| Formula | Symmetry | Case | lab value | Theory | Result |
|---|---|---|---|---|---|
| double perovskite Ba₂ScNbO₆ | - | - | - | DD-r2SCANH | theoretical smallest direct gap 4.844 eV |
| HgZn₄S₃Se₂ | Imm2 | - | - | HSE06 hybrid DFT | theoretical smallest direct gap 1.831 eV |
| Ruddlesden-Popper distrontium stannate | I4/mmm | pressurized to 3 GPa | Sr2SnO4 (Cmce) at ambient pressure: optical gap 4.6 eV (roughly, at an unstated temperature, by optical absorption) | DFT (PBEsol) | theoretical smallest direct gap 3.391 eV |
| C₁₆H₁₀ZnN₄S₄ | C2 | +1% biaxial strain parallel to (010) | - | HSE06+D3(BJ) | theoretical smallest direct gap 3.694 eV; hole mass (harmonic mean over directions) 3.851 m_e |
| carbon ditelluride | P4₂/mnm | - | - | DD-r2SCANH | theoretical smallest direct gap 2.506 eV |
| C₁₈Cl₁₂ | C2/c | - | - | SOGGA11-X | theoretical smallest direct gap 4.308 eV |
| C16H10HgN4O2 | P-1 | at 2 GPa | - | HSE06+D3(BJ) | theoretical smallest direct gap 2.424 eV; hole mass (harmonic mean over directions) 1.399 m_e |
| CuNCO | P2₁/m | -0.75% biaxial strain parallel to (001) | - | evGW@r2SCAN | theoretical smallest direct gap 5.438 eV |
| C₂₈H₃₀O₂S₂ | P-1 | pressurized to 1 GPa | - | HSE06+D3(BJ) | theoretical smallest direct gap 1.464 eV |
| Sr₆Ca₆SnSi₅ | P-6 | +1.5% biaxial strain parallel to (0001) | - | PBE0 | theoretical smallest direct gap 0.966 eV |
| Ac2HfN2Se2 | I4/mmm | - | - | r2SCAN meta-GGA | theoretical smallest direct gap 1.552 eV |
| C10H5ClO3 | P-1 | at 4 GPa | - | DD-r2SCANH | theoretical smallest direct gap 5.042 eV |